Simulation summary

In2NbCl4F2 (C2/m) was studied in HSE06, where its theoretical minimum direct band gap equals 2.30 eV. CsIF2 (P63/mmc) was studied in HSE06, where its theoretical minimum direct band gap equals 3.93 eV, its theoretical band gap with SOC equals 3.64 eV and its theoretical smallest direct gap including spin–orbit coupling (SOC) equals 3.64 eV. Within HSE06, chalcopyrite MgGeSb₂ is found to have a theoretical minimum direct band gap of 1.00 eV, a theoretical band gap with SOC of 0.82 eV and a theoretical smallest direct gap including spin–orbit coupling (SOC) of 0.82 eV. Within GW (G0W0@HSE06), Ag2PdO2 (Immm) is found to have a theoretical minimum direct band gap of 2.29 eV, a renormalisation factor Z at the valence-band maximum of 0.76, a Z_CBM of 0.80, a theoretical band gap with SOC of 1.31 eV and a theoretical smallest direct gap including spin–orbit coupling (SOC) of 2.30 eV. C₁₀H₂Ag₄O₈ (P2₁/c, no. 14) was studied in HSE06, where its theoretical minimum direct band gap equals 3.46 eV and its theoretical band gap with SOC equals 3.35 eV. Within HSE06, PuLiKBr₆ (P3̄1c, no. 163) is found to have a theoretical minimum direct band gap of 2.27 eV. InHg₂KSe₄ (I222, no. 23) was studied in HSE06, where its theoretical minimum direct band gap equals 2.31 eV, its theoretical band gap with SOC equals 2.07 eV and its theoretical smallest direct gap including spin–orbit coupling (SOC) equals 2.21 eV. CuSeO₃ (C2/m, no. 12) was studied in HSE06, where its theoretical minimum direct band gap equals 3.37 eV. Within HSE06, GaFeCu₂O₄ (P3̄m1, no. 164) is found to have a theoretical minimum direct band gap of 1.92 eV. In experiments on CuGa0.5Fe0.5O2 (alloy, delafossite, R-3m), the optical gap is 3.4 eV (film, direct). Within HSE06, C₁₄H₇Cl₂FN₂O₃ (P1̄, no. 2) is found to have a theoretical minimum direct band gap of 3.22 eV and a theoretical band gap with SOC of 3.20 eV. GaInSe₃ (Cc, no. 9) was studied in HSE06, where its theoretical minimum direct band gap equals 1.76 eV and its theoretical band gap with SOC equals 1.72 eV. Within HSE06, NpKH₂Cl₈ (P1̄, no. 2) is found to have a theoretical minimum direct band gap of 2.71 eV. TiSrBaS₄ (P2₁/m, no. 11) was studied in HSE06, where its theoretical minimum direct band gap equals 3.15 eV and its theoretical band gap with SOC equals 3.13 eV. Within HSE06, Pa₂CoS₆ (P2₁/c, no. 14) is found to have a theoretical minimum direct band gap of 1.22 eV and a theoretical band gap with SOC of 1.02 eV. Within HSE06, LiTl4I5 (R-3m) is found to have a theoretical minimum direct band gap of 2.74 eV, a theoretical band gap with SOC of 1.88 eV and a theoretical smallest direct gap including spin–orbit coupling (SOC) of 2.37 eV. Within HSE06, BaAl2O4 (Pnma) is found to have a theoretical minimum direct band gap of 4.38 eV and a theoretical band gap with SOC of 4.38 eV. When BaAl2O4 (P63) is measured, the optical gap is 6.5 eV (roughly, at 10 K, by ultraviolet excitation spectroscopy, on a powder) and the band gap is 5.8 eV (approximate). Within HSE06, Ce2SiO4Se (Pbcm) is found to have a theoretical minimum direct band gap of 3.54 eV. TiMgLi₂O₄ (I4̄m2, no. 119) was studied in HSE06, where its theoretical minimum direct band gap equals 3.53 eV and its theoretical band gap with SOC equals 3.47 eV. ZrGaBr₇ (Pc, no. 7) was studied in r2SCAN+rVV10, where its theoretical minimum direct band gap equals 3.33 eV. Within HSE06, AmRbS₄ (P4/nbm, no. 125) is found to have a theoretical minimum direct band gap of 1.48 eV. Within HSE06, PdSiF₆ (R3̄, no. 148) is found to have a theoretical minimum direct band gap of 4.50 eV. U₂AcCs₃Te₆ (C2/m, no. 12) was studied in HSE06, where its theoretical minimum direct band gap equals 1.35 eV. Within r2SCAN, UAg₃S₄ (P2/c, no. 13) is found to have a theoretical minimum direct band gap of 0.30 eV and a theoretical band gap with SOC of 0.20 eV. WSb2O6 (P-1) was studied in HSE06, where its theoretical minimum direct band gap equals 2.46 eV, its theoretical band gap with SOC equals 2.44 eV and its theoretical smallest direct gap including spin–orbit coupling (SOC) equals 2.44 eV. As measured, WSb2O6 (P-1) has a band gap of 2.38 eV (nanostructure, UV-vis absorption edge of a suspension) and a band gap of 2.42 eV (nanostructure, UV-vis absorption edge of a suspension). NiTaSr₂S₅ (P2₁, no. 4) was studied in r2SCAN, where its theoretical minimum direct band gap equals 0.43 eV and its theoretical band gap with SOC equals 0.28 eV. CrGaCuO₄ (P4₁22, no. 91) was studied in HSE06, where its theoretical minimum direct band gap equals 3.33 eV. Within HSE06, Bi₄Ba₃ (Fdd2, no. 43) is found to have a theoretical minimum direct band gap of 0.62 eV, a theoretical band gap with SOC of 0.15 eV and a theoretical smallest direct gap including spin–orbit coupling (SOC) of 0.31 eV. Within GW (G0W0@r2SCAN), AlLiNa₂H₆ (Fm3̄m, no. 225) is found to have a theoretical minimum direct band gap of 5.52 eV, a renormalisation factor Z at the valence-band maximum of 0.80 and a Z_CBM of 0.82. In₅TlS₆ (P2₁/m, no. 11) was studied in HSE06, where its theoretical minimum direct band gap equals 1.74 eV, its theoretical band gap with SOC equals 1.63 eV and its theoretical smallest direct gap including spin–orbit coupling (SOC) equals 1.72 eV. C16H12I2 (R-3m) was studied in HSE06, where its theoretical minimum direct band gap equals 4.21 eV, its theoretical band gap with SOC equals 4.04 eV and its theoretical smallest direct gap including spin–orbit coupling (SOC) equals 4.10 eV. CdBi₂S₄ (C2/m, no. 12) was studied in HSE06, where its theoretical minimum direct band gap equals 2.14 eV, its theoretical band gap with SOC equals 1.51 eV and its theoretical smallest direct gap including spin–orbit coupling (SOC) equals 1.68 eV. Within r2SCAN+rVV10, Cs2PaI6 (Fm-3m) is found to have a theoretical minimum direct band gap of 1.14 eV and a theoretical band gap with SOC of 0.97 eV.